Calculated properties

DFT (PBE) predicts that Na4MgMn3As4 in P-42m has a cell volume per atom of 21 Å³ per atom. DD-r²SCANH with spin-orbit coupling predicts that Al1 C1 La1 O1 in P4/nmm has a DD-r²SCANH direct–fundamental gap difference Eg,dir − Eg of 0.27 eV. optB86b-vdW predicts that Li1 Sn1 Y1 in P63mc has a ρ of 5.22 g/cc, a formation energy ΔEcp relative to the most competing phases of -57 meV per atom and a density of states at the Fermi level of 0.22 per eV per atom. DFT (r2SCAN) gives RbBa2Ta3O10 in I4mm a magnetic moment per atom of 0.0 Bohr magnetons per atom. r²SCAN+U gives Fe1 K1 O6 Si2 in Fdd2 an E_form of -2.6 eV per atom. DFT (PBE) predicts that In4 Rh2 Tm3 in P-6 (remark: 4f moments left out) has a magnetic moment per atom of 0.0 Bohr magnetons per atom. DFT (r2SCAN) gives CsCl-type VMn (nonmagnetic calculation) an E_form of -0.1 eV per atom. DFT (r2SCAN) gives CaF2-type CoSi2 a ρ of 5.09 g/cc, a formation energy ΔEcp relative to the most competing phases of -82 meV per atom, a cohesion energy of 5.09 eV per atom and a density of states at the Fermi level of 0.32 per eV per atom. In experiments on it, the density is 4.9 g/cm³ (cubic, 298 K) and the cohesive energy is 341.1 kcal/mol (latent heat of sublimation). r²SCAN+rVV10 gives costibite CoSbS in Pmn21 a calculated electronic band gap of 0.0 eV. In the lab, CoSbS (Pbca) shows an optical gap of 0.62 eV (roughly, below 200 K, by extrapolating the optical absorption edge, on a single crystal). r²SCAN+U gives Ni1 O6 Sr1 Te1 in P63 a ρ of 4.93 g/cc and a formation energy ΔEcp relative to the most competing phases of 45 meV per atom. hybrid DFT (HSE06) predicts that F6 Rb2 Zr1 in P-3m1 has a calculated smallest valence-to-conduction band separation at the same k-point of 9.22 eV, a ρ of 3.83 g/cc and a formation energy ΔEcp relative to the most competing phases of -9 meV per atom. DFT (r2SCAN) predicts that Na1 O2 Ru1 in Fd-3m has a magnetic moment per atom of 0.2 Bohr magnetons per atom.